Simulation summary

PBEsol run on Pt2Mo-type VNi2 (Immm), (100) biaxial strain, ε = -1.5% finished: volume = 10.8 Å3/atom; vs lab value: unstrained VNi2 (Immm): volume = 11.57 Å³/atom (diffraction)
r²SCAN run on Cu6SeTe5 (P3m1), pressure: 1.5 GPa finished: volume = 22.8 Å3/atom
RPBE run on NaCl-type tin monosulfide finished: volume = 26.0 Å3/atom; vs lab value: volume = 24.39 Å³/atom (diffraction)
CHGNet 0.3.0 (machine-learned potential) run on RbNbF3 (Pm-3m), uniaxial strain ε = +2.4% along [110] finished: volume = 17.5 Å3/atom
PET-MAD-S 1.6 (machine-learned potential) run on zinc aluminate (I4/mmm) finished: volume = 10.4 Å3/atom; vs lab value: ZnAl2O4 (Fd-3m): volume = 9.46 Å³/atom (diffraction)
MACE-MPA-0 (machine-learned potential) run on C15 TaCo2 (Fd-3m) finished: volume = 12.7 Å3/atom; vs lab value: volume = 12.59 Å³/atom (diffraction)
PBEsol run on MgZn4O5 (R-3m), -1.5% biaxial strain in the (0001) plane finished: volume = 9.5 Å3/atom
PET-OMAD-S (machine-learned potential) run on GePt3S4 (Pmmm) finished: volume = 19.3 Å3/atom
r2SCAN+rVV10 run on PtMoS2Te2 (P3m1) finished: volume = 21.6 Å3/atom
PBE+D3(BJ) run on MgZnTe2 (P3m1), (0001) biaxial strain, ε = +1.6% finished: volume = 31.2 Å3/atom
PBEsol run on SnSi2 (I4/mmm) finished: volume = 18.8 Å3/atom
PBEsol run on L12 lanthanum tristannide (Pm-3m), uniaxial strain ε = +2.25% along [001] finished: volume = 26.7 Å3/atom; vs lab value: unstrained LaSn3 (Pm-3m): volume = 27.34 Å³/atom (diffraction)
PBE run on Li4CaCdGe2 (R-3m) finished: volume = 18.1 Å3/atom
LDA run on alpha-quartz SiO2 (P3221), +1% biaxial strain in the (0001) plane finished: volume = 12.5 Å3/atom; vs lab value: unstrained SiO2 (P3121): volume = 12.58 Å³/atom (diffraction)
PBE run on gamma''-iron mononitride (remark: doubtful) finished: volume = 9.5 Å3/atom; vs lab value: volume = 9.99 Å³/atom (diffraction)
PBEsol run on Mo3O (P-31c) finished: volume = 13.1 Å3/atom
PET-OMAD-S (machine-learned potential) run on hexagonal sodium antimonide (P6_3/mmc), pressure: 2 GPa finished: volume = 26.5 Å3/atom; vs lab value: Na3Sb (P63/mmc) at ambient pressure: volume = 29.48 Å³/atom (diffraction)
PET-OMat-S (machine-learned potential) run on TaNb2N3 (R32) finished: volume = 11.1 Å3/atom
PBEsol run on rock salt mercury telluride finished: volume = 27.0 Å3/atom; vs lab value: HgTe (F-43m): volume = 33.85 Å³/atom (diffraction)
PET-OMat-S (machine-learned potential) run on Ba3Mg2Bi3 (P-4m2) finished: volume = 40.1 Å3/atom
PET-OMat-S (machine-learned potential) run on rock-salt HfB (Fm-3m) finished: volume = 14.1 Å3/atom
LDA run on BaAl2TiO6 (R32) finished: volume = 10.3 Å3/atom
PET-OMat-S (machine-learned potential) run on Cr2WMoN4 (Cm), (100) biaxial strain, ε = +2.4% finished: volume = 9.5 Å3/atom
PET-OMAD-S (machine-learned potential) run on Sr2Cu3O5 (Immm), (100) biaxial strain, ε = -2% finished: volume = 11.9 Å3/atom